Calculated properties

HSE06 predicts that MgNa₃HP₂O₈ in No. 2 has a calculated smallest valence-to-conduction band separation at the same k-point of 6.94 eV.
PBE gives Nb₈C₄Te₇ in No. 156 a mean atomic volume of 22.1 A^3/atom.
r2SCAN+rVV10 gives nickel manganite in No. 74 an E_f of -1.87 eV atom⁻¹.
r2SCAN predicts that Ca2(O2)3 in R-3c has an E_f of -1.47 eV atom⁻¹.
HSE06 predicts that CdNH₃I₂ in No. 160 has a calculated bandgap energy of 3.25 eV.
Experiment gives CuInS2 (I-42d) a volume of 21.20 Å³/atom (diffraction). r2SCAN+rVV10 predicts that copper indium disulfide in No. 33 has a mean atomic volume of 20.9 A^3/atom.
DD-r2SCANH gives lithium magnesium orthosilicate in No. 31 an Eg^dir − Eg (DD-r2SCANH) of 0.07 eV.
r2SCAN predicts that MoNb₄Eu₅O₂₀ in No. 15 (remark: the magnetic order is undecided) has a net magnetic moment μ of 1.03 μB per atom.
PBE gives U₃Li₃P₄ in No. 220 a net magnetic moment μ of 0.87 μB per atom.
DD-r2SCANH with spin-orbit coupling gives Cs2SiH2Br4 in I4/mmm an Eg^dir − Eg (DD-r2SCANH) of 0.06 eV.
PBEsol predicts that W₇Fe₃N₁₂ in No. 12 has an E_f of -0.47 eV atom⁻¹.
DD-r2SCANH with spin-orbit coupling gives Cs₂GeI₄ in No. 42 a calculated bandgap energy of 1.63 eV.
PBE+U gives Fe₂PbF₆ in No. 70 a crystal density of 5.04 g/cm³.
r2SCAN gives NaB4F13 in P1 a mean atomic volume of 12.8 A^3/atom.
r2SCAN gives Ir₂Y₃Er₄Po₂ in No. 44 (remark: 4f moments left out) a net magnetic moment μ of 0.00 μB per atom.
PBEsol predicts that CeLi₂As₂ in No. 164 has a f-electron excitation energy to the unoccupied bands in the Hubbard-I approximation of 1.1 eV.